Computed values

| crystal | space group | case | theory | calculated band gap [eV] | expt. |
|---|---|---|---|---|---|
| rhombohedral dibismuth tritelluride | - | free-standing 2D crystal, 3 layers | hybrid DFT (HSE06) | 0.9 | Bi2Te3 (rhombohedral tetradymite, R-3m): band gap = 0.14 eV (film, 10 layers, 300 K, ARPES) |
| Cu3Au2Pt2 | #2 | - | DFT (r2SCAN) | 0.0 | - |